DFT results

ordered Hf₀.₅Zr₀.₅O₂ in P2₁/m was studied in HSEsol, where its calculated largest energy gap near the Fermi level equals 5.883 eV and its calculated HOMO-LUMO gap equals 5.883 eV.
Within LDA, a sheet of 3R-TaS2 in R3m (4 layers) is found to have an E_vac − EF of 6.21 eV. Experimentally, TaS2 (P63/mmc) has a work function of 5.6 eV.